Calculated properties

PBEsol predicts that MgYPt$_{2}$ in P4/mmm, #123 has a unit-cell parameter a of 3.464 Å, a c-axis length of 6.049 Å, a ρ of 11.52 g/cm^3, a mean nearest-neighbor separation of 2.842 Å and a separation of the closest pair of atoms of 2.803 Å.

r2SCAN predicts that beta-PbO2 in P42/mnm has a unit-cell parameter a of 4.986 Å and a c-axis length of 3.403 Å. When it is measured, a = 4.958, c = 3.388 Å (powder).

r2SCAN predicts that YCoAl5 in P4/mmm has a unit-cell parameter a of 4.180 Å and a c-axis length of 6.836 Å.

PBEsol gives a (100)-oriented film of BaAuSn (≈10-Å-thick layer, indices in the ordered crystal's lattice basis) a unit-cell parameter a of 8.135 Å, a lattice parameter b of 8.395 Å, a mean nearest-neighbor separation of 2.969 Å and a height difference Δz between the highest and lowest atoms of 7.753 Å.

PBEsol gives Cu2Cr3AsS8 in R-3m a unit-cell parameter a of 6.829 Å and a c-axis length of 17.28 Å.

PBEsol gives Fe$_{3}$Pt in P6$_{3}$/mmc, #194 a unit-cell parameter a of 5.181 Å, a c-axis length of 8.517 Å, a ρ of 12.16 g/cm^3, a mean nearest-neighbor separation of 2.566 Å and a separation of the closest pair of atoms of 2.525 Å.

r2SCAN predicts that Au substituting for Ge in Hf3Ge2 in P4/mbm (1 in 12) has a unit-cell parameter a of 7.151 Å, a c-axis length of 3.695 Å, an average nearest-neighbor distance at the 9-coordinate dopant site of 2.826 Å and a relative variation of the volume per atom of 0.779 %.

r2SCAN gives scandium on the tantalum site (next to 3 Au, 1 Ta and 12 V) in Ta$_{3}$V$_{8}$Au in P3m1, #156 (Sc doping level: 16.7%) a unit-cell parameter a of 5.037 Å, a c-axis length of 8.149 Å, an average nearest-neighbor distance at the 16-coordinate dopant site of 2.992 Å and a relative variation of the volume per atom of 1.006 %.

r2SCAN predicts that Ni3Au2CuSn6 in P-3m1 has a unit-cell parameter a of 4.084 Å, a c-axis length of 15.72 Å, a ρ of 9.841 g/cm^3, a mean nearest-neighbor separation of 2.598 Å and a separation of the closest pair of atoms of 2.504 Å.

r2SCAN predicts that anatase-type TaNO has a unit-cell parameter a of 3.914 Å, a c-axis length of 10.30 Å, a ρ of 8.880 g/cm^3, a mean nearest-neighbor separation of 1.952 Å and an average distance from Ta to its 5 nearest neighbors of 1.999 Å.

rVV10 predicts that silicon on the molybdenum site in 2H-MoS$_{2}$ (substitution level 1/8) has a unit-cell parameter a of 3.245 Å, a c-axis length of 12.28 Å, an average nearest-neighbor distance at the 6-coordinate dopant site of 2.375 Å and a relative variation of the volume per atom of 0.686 %.

HSE06 predicts that sulfur on the selenium site (next to 1 Al and 2 In) in CuIn$_{4}$AlSe$_{8}$ in P-42m, #111 (S doping level: 6.25%) has a unit-cell parameter a of 5.831 Å, a c-axis length of 11.33 Å, an average nearest-neighbor distance at the 3-coordinate dopant site of 2.464 Å and a relative variation of the volume per atom of -0.717 %.

r2SCAN predicts that calcium on the lanthanum site in La$_{4}$Si$_{3}$ in I-43d, #220 (Ca doping level: 6.25%) has a unit-cell parameter a of 9.330 Å, an average nearest-neighbor distance at the 9-coordinate dopant site of 3.385 Å and a relative variation of the volume per atom of -0.549 %.

r2SCAN gives Mn in Cmcm, #63 a unit-cell parameter a of 2.444 Å, a lattice parameter b of 9.168 Å, a c-axis length of 7.469 Å, a ρ of 8.723 g/cm^3, a mean nearest-neighbor separation of 2.336 Å and a separation of the closest pair of atoms of 2.302 Å. Experiment gives Mn (cubic complex, I-43m) a density of 7.47 g/cm³ (298 K).

r2SCAN gives OsSi$_{2}$ in Cmce, #64 a unit-cell parameter a of 10.17 Å, a lattice parameter b of 8.107 Å, a c-axis length of 8.222 Å, a ρ of 9.656 g/cm^3, a mean nearest-neighbor separation of 2.457 Å and a separation of the closest pair of atoms of 2.453 Å. Experimentally, OsSi2 (Cmce) has a = 10.15, b = 8.117, c = 8.223 Å (on the paper's own axes) and a density of 9.66 g/cm³ (orthorhombic).

r2SCAN gives Ge substituting for Sb (7-fold site) in Ba2SrSn2Sb4 in C2/m (1 in 16) a unit-cell parameter a of 16.83 Å, a lattice parameter b of 5.232 Å, a c-axis length of 7.678 Å, an average nearest-neighbor distance at the 7-coordinate dopant site of 3.219 Å and a relative variation of the volume per atom of -1.245 %.

PBEsol gives S substituting for Te (3-fold site) in AgInZrTe3 in P-1 (1 in 18) a unit-cell parameter a of 4.046 Å, a lattice parameter b of 8.741 Å, a c-axis length of 9.882 Å, an average nearest-neighbor distance at the 3-coordinate dopant site of 2.523 Å and a relative variation of the volume per atom of -0.878 %.

r2SCAN predicts that Hf$_{3}$Co$_{2}$NiSi$_{3}$ in P3m1, #156 has a unit-cell parameter a of 3.936 Å and a c-axis length of 10.82 Å.

r2SCAN predicts that Ga substituting for Al in AgAlSe2 in P-4m2 (1 in 8) has a unit-cell parameter a of 3.942 Å, a c-axis length of 6.341 Å, an average nearest-neighbor distance at the 4-coordinate dopant site of 2.437 Å and a relative variation of the volume per atom of 0.158 %.

r2SCAN predicts that phosphorus on the selenium site in stannite Cu$_{2}$CdGeSe$_{4}$ (substitution level 1/16) has a unit-cell parameter a of 5.740 Å, a c-axis length of 11.11 Å, an average nearest-neighbor distance at the 4-coordinate dopant site of 2.312 Å and a relative variation of the volume per atom of -0.896 %.

r2SCAN predicts that Rh$_{3}$CoNi$_{3}$Al$_{7}$ in P1, #1 has a unit-cell parameter a of 4.165 Å, a lattice parameter b of 5.069 Å and a c-axis length of 8.724 Å.

r2SCAN gives gallium on the aluminum site (6-fold site) in Pt$_{2}$Al$_{3}$ in P-3m1, #164 (substitution level 1/27) a unit-cell parameter a of 4.211 Å, a c-axis length of 5.190 Å, an average nearest-neighbor distance at the 6-coordinate dopant site of 2.592 Å and a relative variation of the volume per atom of 0.108 %.

HSE06 gives tin on the scandium site in Sc$_{6}$MoO$_{12}$ in R-3, #148 (substitution level 1/18) a unit-cell parameter a of 9.255 Å, a c-axis length of 8.703 Å, an average nearest-neighbor distance at the 6-coordinate dopant site of 2.089 Å and a relative variation of the volume per atom of 0.242 %.

r2SCAN predicts that Cs$_{2}$TaSBr$_{5}$ in I4mm, #107 has a unit-cell parameter a of 7.540 Å and a c-axis length of 11.13 Å.